Compound, Space group, Case, measured, Theory, Remark, Result
monoclinic Mn3Pd7, "C2/m, No. 12", (010) slab, -, r²SCAN, -, vacuum work function 4.57 eV
PrNi3, R-3m, (0001) surface, -, r²SCAN, -, specific surface energy 1.21 J m⁻²
trigonal Eu2PBr2, "P-3m1, No. 164", -, -, r2SCAN+rVV10, -, formation enthalpy -1.91 eV/atom
monoclinic TlSbCl4, "P21/c, No. 14", -, -, G₀W₀@r2SCAN (with r2SCAN's spin-orbit coupling added), -, "calculated minimum direct band gap (G0W0+SOC) 5.07 eV; calculated ΔEg (direct minus fundamental, SOC-corrected G0W0) 0.08 eV"
Ge-I, -, (110) slab, Ge (Fd-3m): surface energy 1.06 J/m² ({111} implied), r2SCAN+rVV10, -, specific surface energy 1.35 J m⁻²
tetragonal TiNbIr2, "P4/mmm, No. 123", -, -, r²SCAN, -, formation enthalpy -0.70 eV/atom
B2 TiRu, Pm-3m, (221) surface, -, r²SCAN, -, specific surface energy 3.07 J m⁻²
normal spinel MgAl2O4, -, neutral vacancy on the O sublattice (VO), -, r2SCAN+U, -, total magnetic moment change ΔM upon vacancy formation 0.00 μ_B
Sr3Pd4Sb4, Immm, (121) surface, -, r²SCAN, -, vacuum work function 3.45 eV
VS4I, C2/c, -, -, r²SCAN, -, V/N 29.8 Å3/atom
orthorhombic La5Ge2C2, "Pnma, No. 62", -, -, r2SCAN+rVV10, -, magnetic moment per atom 0.00 μ_B/atom
rhombohedral Ca3TeO6, "R-3, No. 148", -, -, r2SCAN+rVV10, -, energy separation to the next conduction band at the CBM 0.95 eV; smallest separation ΔE_min to the next band for near-edge hole states 0.02 eV; lowest hole effective mass in any crystal direction 3.59 m0; highest hole effective mass in any crystal direction 4.99 m0; energy separation between the VBM and the opposite-spin valence band edge 0.00 eV; splitting between the top two valence bands at the VBM 0.16 eV
tetragonal In9SnTe6, "I4/m, No. 87", -, -, "r2SCAN+rVV10, for its lowest face", -, E_surf 0.35 J m⁻²; work function 4.43 eV
YRuIn5, P4/mmm, -, -, r²SCAN, -, formation enthalpy -0.40 eV/atom
rhombohedral CaZrAs2, "R-3m, No. 166", -, -, r²SCAN, -, bulk modulus K 77 GPa
monoclinic CsMo3O9, "C2/m, No. 12", -, -, r²SCAN, -, theoretical density 4.65 g/cm³; E_hull (compound itself excluded from the hull) 17 meV per atom; E_coh 5.49 eV/atom
orthorhombic La2CuInSe5, "Pnma, No. 62", (015) slab, -, the study of adsorption in HSE06+D4 (starting from r2SCAN's structures), -, adsorption energy ΔE_O calculated with HSE06+D4 0.83 eV; adsorption energy ΔE_S calculated with HSE06+D4 -0.36 eV; ΔE_O* − ΔE_S* at the HSE06-D4 level 1.194 eV
BiOI, P4/nmm, -, -, HSE, -, formation enthalpy -0.93 eV/atom
rhombohedral Cd3TeO6, "R-3, No. 148", -, -, HSE, -, calculated Eg 2.47 eV
MnBe2Si, R3m, (11-20) surface, -, GGA-PBEsol, perhaps lowered by a distortion, specific surface energy 1.62 J m⁻²
trigonal CsNa5Bi2, "P3m1, No. 156", -, -, r2SCAN+rVV10, -, V/N 36.5 Å3/atom
trigonal MgZnO2, "P3m1, No. 156", (10-10) slab, -, r²SCAN, -, specific surface energy 1.31 J m⁻²
FePtSb4, P21/c, (100) surface, -, r²SCAN, -, specific surface energy 0.71 J m⁻²
rhombohedral NdOF, -, -, -, DD-r2SCANH, 4f levels left out, minimum direct energy gap less the fundamental gap with the dielectric-dependent hybrid DD-r²SCANH 0.00 eV
monoclinic Zr2CuGa3, "Cm, No. 8", (11-2) slab, -, r2SCAN+rVV10, -, specific surface energy 1.86 J m⁻²
orthorhombic PdSn, -, (111) slab, -, r²SCAN, -, vacuum work function 4.50 eV
stannite Cu2ZnSnSe4, -, -, Cu2ZnSnSe4 (I-4): formation enthalpy -392 kJ/mol (calorimetry of direct synthesis from the elements), r2SCAN+rVV10, -, formation enthalpy -0.46 eV/atom
Heusler Ni2ZrGa, "Fm-3m, No. 225", "(111) slab, treated as non-magnetic", -, GGA-PBEsol, -, specific surface energy 2.09 J m⁻²
orthorhombic PdAu2Se, "Cmcm, No. 63", -, -, r²SCAN, -, magnetic moment per atom 0.00 μ_B/atom
triclinic Tl3GeTe3, "P-1, No. 2", -, -, HSE, -, calculated minimum direct band gap 1.07 eV; calculated band gap with SOC 0.91 eV
tetragonal AgGa3As2Te2, "P-4m2, No. 115", -, -, r2SCAN+rVV10, -, theoretical density 5.73 g/cm³; E_hull (compound itself excluded from the hull) 34 meV per atom; E_coh 3.26 eV/atom
AgCuGa2O4, P-6m2, -, -, r²SCAN, -, formation enthalpy -1.47 eV/atom